Simulation summary

[DFT (r2SCAN)] cubic BaZrO3 in Pm-3m: computed least direct gap = 3.96 eV [measured: smallest direct gap 4.89 eV (cubic perovskite, UV-visible transmittance)]
[DFT (r2SCAN)] tetragonal LaPdSi₃ in I4mm, No. 107: resistivity at 300 K = 21 μΩ cm
[DFT (r2SCAN)] hexagonal CuScSn in P6₃mc, No. 186: root-mean-square Fermi velocity = 4.44 10⁵ m/s
[r²SCAN with independent particles and HSE06's gap, at 589 nm] SbOCl in P21/c: birefringence at 589 nm, if that lies below the direct gap = 0.081, refractive index at 589 nm, if that lies below the direct gap = 2.09